{"formula": "cubic Mn₆FeInO₂", "sg": "Fm3̄m", "case": "-3.6% biaxial strain in (001), no Poisson relaxation", "xc": "GGA-PBEsol", "average DOS within approximately ±0.2 eV of the Fermi level [states/eV per atom]": 0.928, "spin polarisation of the electronic states near the Fermi level [%]": -2.18, "largest local spin magnetic moment μ_spin [μB]": 2.838, "ΔE vs. the undeformed cell [meV per atom]": 28.70, "average in-plane stress (tensile positive) [GPa]": -11.58}
{"formula": "monoclinic Lu₂NiZnO₆", "sg": "C2/m", "xc": "GGA-PBEsol", "average Lu-site bond length (5 nearest neighbors) [Å]": 2.227}
{"formula": "monoclinic MgSnN₂O₈", "sg": "C2/m", "xc": "HSE", "average N-site bond length (4 nearest neighbors) [Å]": 1.369}
{"formula": "tetragonal Hf₂Ti₂MoIr₃", "sg": "I4̄m2", "case": "-0.5% (001) biaxial strain", "xc": "GGA-PBEsol", "remark": "doubtful: the average over energy may be far from the value at the Fermi level itself, and can even change the other way", "average DOS within approximately ±0.2 eV of the Fermi level [states/eV per atom]": 0.506}
{"formula": "orthorhombic hafnium oxide (HfO₂)", "sg": "Pca2₁", "xc": "TPSS", "reciprocal of the direction-averaged inverse hole effective mass [m0]": 1.879}
{"formula": "rhombohedral VMo₂C₂", "sg": "R3̄m", "xc": "r2SCAN+rVV10", "volume per atom [Å3/atom]": 11.0}
{"formula": "trigonal LiYbMn₂P₂", "sg": "P3̄m1", "xc": "PET-OMat-S (machine-learned potential)", "remark": "not the ground state", "bulk modulus B0 [GPa]": 98}
{"formula": "CdSiAs2", "sg": "Amm2", "xc": "DFT-LDA", "average DOS within approximately ±0.4 eV of the Fermi level [states/eV per atom]": 0.263}
{"formula": "Hf2RuPdP2", "sg": "Ama2", "xc": "MACE-MPA-0 (machine-learned potential)", "bulk modulus B0 [GPa]": 154}
{"formula": "Mg2TaO3", "sg": "P-3m1", "xc": "GGA-PBEsol", "ΔEf [eV/atom]": -2.37}
{"formula": "Mo2Pd2GeSi", "sg": "Pmc21", "xc": "PET-OMat-S (machine-learned potential)", "minimum optical phonon frequency ω_min at the Γ point (imaginary modes negative) [cm-1]": 94.69}
{"formula": "orthorhombic CN₆O", "sg": "Pnma", "case": "pressurized to 1 GPa", "xc": "r2SCAN+D3(BJ)", "median ħω of optical transitions [eV]": 6.742}
{"formula": "tetragonal Ni₂AuIn", "sg": "P4/mmm", "case": "+1.5% biaxial strain in (100), no Poisson relaxation", "xc": "MACE-MPA-0 (machine-learned potential)", "ΔE vs. the undeformed cell [meV per atom]": 6.066, "average in-plane stress (tensile positive) [GPa]": 4.202}
{"formula": "cubic MgCr₅Te₈", "sg": "F4̄3m", "xc": "HSE", "remark": "doubtful: it includes the strain energy of another functional's geometry", "ΔEf [eV/atom]": -0.56}
{"formula": "brownmillerite barium indate", "case": "[010] axis strained uniaxially by +1%", "experiment": "Ba2In2O5 (Ima2): optical gap 2.94 eV (at an unstated temperature, by diffuse reflectance spectroscopy, on a polycrystal)", "xc": "HSE", "calculated band gap [eV]": 2.20}
{"formula": "orthorhombic HfSc₂PdCu₂Zn₃", "sg": "Amm2", "case": "+1.5% biaxial strain in (001), no Poisson relaxation", "xc": "r²SCAN", "avg. NN distance rNN [Å]": 2.641, "shortest Sc nearest-neighbour distance [Å]": 2.787, "maximum first-shell Sc–neighbour separation r_max [Å]": 3.452}
{"formula": "monoclinic YLuCl₂Br₄", "sg": "C2", "case": "+0.75% (001) biaxial strain", "xc": "r2SCANh", "calculated Eg^dir [eV]": 5.412}
{"formula": "COS", "sg": "R3m", "case": "at 4.5 GPa", "xc": "HSE06+D3", "calculated band gap [eV]": 5.45}
{"formula": "hexagonal ZrNiSi", "sg": "P6̄2m", "case": "lattice parameters set to ZrRuSi values", "xc": "HSE", "average DOS within approximately ±0.2 eV of the Fermi level [states/eV per atom]": 0.202}
{"formula": "PH3", "sg": "Ama2", "xc": "rev-vdW-DF2", "remark": "doubtful", "volume per atom [Å3/atom]": 13.9}
{"formula": "monoclinic Ti₃VAu₂", "sg": "Cm", "xc": "DFT-LDA", "calculated band gap [eV]": 0.00}
{"formula": "ReWS4", "sg": "R3m", "xc": "r2SCAN+D3(BJ)", "calculated band gap [eV]": 0.00}
{"formula": "Cu2CrSe4", "sg": "I-42m", "case": "+2% uniaxial strain along [001]", "xc": "r2SCAN+rVV10", "volume per atom [Å3/atom]": 22.2}
{"formula": "tetragonal Mo₃P₂", "sg": "P4/mbm", "xc": "PET-OMat-S (machine-learned potential)", "remark": "without LO-TO splitting", "highest phonon wavenumber at q = 0 (without LO–TO splitting) [cm-1]": 395}
{"formula": "Ni2Cu4Al", "sg": "R3m", "case": "-1.6% biaxial strain in the (0001) plane", "xc": "PET-OMat-S (machine-learned potential)", "ΔE vs. the undeformed cell [meV per atom]": 5.490, "average in-plane stress (tensile positive) [GPa]": -4.825}
{"formula": "cubic MgSrCaFeO₆", "sg": "F4̄3m", "xc": "r²SCAN", "total magnetic moment per atom [Bohr magnetons per atom]": 0.40}
{"formula": "tetragonal CdTi₂Mo", "sg": "P4/mmm", "xc": "GGA-PBEsol", "ΔEf [eV/atom]": -0.14}
{"formula": "rhombohedral HfSn₂Se₆", "sg": "R3̄", "case": "+2% (0001) biaxial strain", "xc": "HSE06+D3", "calculated Eg^dir [eV]": 1.135, "ΔE vs. the undeformed cell [meV per atom]": 7.587, "average in-plane stress (tensile positive) [GPa]": 2.254}
{"formula": "cubic Sc₃Sn", "sg": "Pm3̄m", "xc": "r²SCAN", "elastic stiffness coefficient c44 [GPa]": 41.03, "VRH Poisson's ratio": 0.307, "polycrystalline longitudinal sound velocity [km/s]": 4.827, "transverse sound velocity vt of the polycrystalline aggregate [km/s]": 2.546, "Debye temperature derived from elastic moduli [K]": 298.4}
{"formula": "hexagonal LiSe", "sg": "P6₃/mmc", "xc": "GGA-PBEsol", "volume per atom [Å3/atom]": 18.7}
{"formula": "tetragonal BaNiPb₃", "sg": "I4mm", "xc": "DFT-LDA", "volume per atom [Å3/atom]": 26.4}
{"formula": "rhombohedral PdCu", "sg": "R3̄m", "case": "pressurized to 6 GPa", "xc": "r²SCAN", "reflectance (589 nm) [%]": 65.94, "optical constant n at 589 nm": 2.142, "k (589 nm)": 3.909, "optical constant n at 193 nm": 1.111, "k (193 nm)": 1.659}